DFT results

At the r²SCAN level, BiVO4 (C2, No. 5) shows a Bi-site Vzz of -37.0 ×10²¹ V/m², an asymmetry parameter η of the Bi EFG tensor of 0.38, a size of the Bi NMR quadrupolar coupling CQ of 377 MHz, a maximum bismuth nuclear quadrupole resonance (NQR) frequency of 62.2 MHz, a V-site Vzz of -1.44 ×10²¹ V/m² and an asymmetry parameter η of the V EFG tensor of 0.02. In experiments on BiVO4 (C2/c), the field gradient asymmetry is 0.38 (for V, by solid-state ⁵¹V NMR, on a polycrystal).
At the r²SCAN level, LaNi2Zn2 (I4/mmm, No. 139) shows a La-site Vzz of 4.70 ×10²¹ V/m², an asymmetry parameter η of the La EFG tensor of 0.00, a size of the La NMR quadrupolar coupling CQ of 23.4 MHz, a maximum lanthanum nuclear quadrupole resonance (NQR) frequency of 5.01 MHz, a Ni-site Vzz of -2.84 ×10²¹ V/m² and an asymmetry parameter η of the Ni EFG tensor of 0.00.
At the r2SCAN+rVV10 level, CsCeSnSe3 (P21/m) shows a Cs-site Vzz of -6.59 ×10²¹ V/m², an asymmetry parameter η of the Cs EFG tensor of 0.33, a size of the Cs NMR quadrupolar coupling CQ of 0.547 MHz, a maximum cesium nuclear quadrupole resonance (NQR) frequency of 0.116 MHz, a Sn-site Vzz of -11.9 ×10²¹ V/m² and an asymmetry parameter η of the Sn EFG tensor of 0.15.
At the r²SCAN level, HfCoRhCu (Pmmm, No. 47) shows a Hf-site Vzz of 3.74 ×10²¹ V/m², an asymmetry parameter η of the Hf EFG tensor of 0.16, a size of the Hf NMR quadrupolar coupling CQ of 304 MHz, a maximum hafnium nuclear quadrupole resonance (NQR) frequency of 65.1 MHz, a Co-site Vzz of 4.49 ×10²¹ V/m² and an asymmetry parameter η of the Co EFG tensor of 0.07.
At the r²SCAN level, Sr6CaHf(BO3)6 (R-3) shows a B-site Vzz of 2.65 ×10²¹ V/m², an asymmetry parameter η of the B EFG tensor of 0.36, a size of the B NMR quadrupolar coupling CQ of 2.60 MHz and a maximum boron nuclear quadrupole resonance (NQR) frequency of 1.33 MHz.
At the r2SCAN+rVV10 level, SrPb2As2 (R-3m, No. 166) shows an As-site Vzz of -5.36 ×10²¹ V/m², an asymmetry parameter η of the As EFG tensor of 0.00, a size of the As NMR quadrupolar coupling CQ of 40.3 MHz and a maximum arsenic nuclear quadrupole resonance (NQR) frequency of 20.1 MHz.
According to r2SCAN+rVV10, AlTeSe4 (P2/m, No. 10) has an Al-site Vzz of 0.48 ×10²¹ V/m², an asymmetry parameter η of the Al EFG tensor of 0.07, a size of the Al NMR quadrupolar coupling CQ of 1.69 MHz, a maximum aluminum nuclear quadrupole resonance (NQR) frequency of 0.507 MHz, a Te-site Vzz of 7.52 ×10²¹ V/m² and an asymmetry parameter η of the Te EFG tensor of 0.60.
At the r2SCAN+rVV10 level, Rb2PbHfTe4 (P2/m) shows a Pb-site Vzz of 5.42 ×10²¹ V/m², an asymmetry parameter η of the Pb EFG tensor of 0.10, a Hf-site Vzz of -14.5 ×10²¹ V/m², an asymmetry parameter η of the Hf EFG tensor of 0.12, a size of the Hf NMR quadrupolar coupling CQ of 1179 MHz and a maximum hafnium nuclear quadrupole resonance (NQR) frequency of 252 MHz.
At the r²SCAN level, ordered Mg0.5Cd0.5O (Pmmn, No. 59) shows a Mg-site Vzz of 1.19 ×10²¹ V/m², an asymmetry parameter η of the Mg EFG tensor of 0.59, a size of the Mg NMR quadrupolar coupling CQ of 5.73 MHz, a maximum magnesium nuclear quadrupole resonance (NQR) frequency of 1.62 MHz, a Cd-site Vzz of 5.22 ×10²¹ V/m² and an asymmetry parameter η of the Cd EFG tensor of 0.87.
According to r2SCAN+rVV10, K2TlBi (Pbcm) has a Tl-site Vzz of 34.4 ×10²¹ V/m², an asymmetry parameter η of the Tl EFG tensor of 0.29, a Bi-site Vzz of 30.3 ×10²¹ V/m², an asymmetry parameter η of the Bi EFG tensor of 0.31, a size of the Bi NMR quadrupolar coupling CQ of 309 MHz and a maximum bismuth nuclear quadrupole resonance (NQR) frequency of 51.1 MHz.
According to r²SCAN, BaNd2Sc2O7 (P42/mnm, No. 136) has a Ba-site Vzz of -10.6 ×10²¹ V/m², an asymmetry parameter η of the Ba EFG tensor of 0.59, a size of the Ba NMR quadrupolar coupling CQ of 60.2 MHz, a maximum barium nuclear quadrupole resonance (NQR) frequency of 31.8 MHz, a Sc-site Vzz of 2.41 ×10²¹ V/m² and an asymmetry parameter η of the Sc EFG tensor of 0.36.
According to r²SCAN, Dy3Co11B4 (P6/mmm) has a B-site Vzz of -0.26 ×10²¹ V/m², an asymmetry parameter η of the B EFG tensor of 0.00, a size of the B NMR quadrupolar coupling CQ of 0.259 MHz and a maximum boron nuclear quadrupole resonance (NQR) frequency of 0.129 MHz.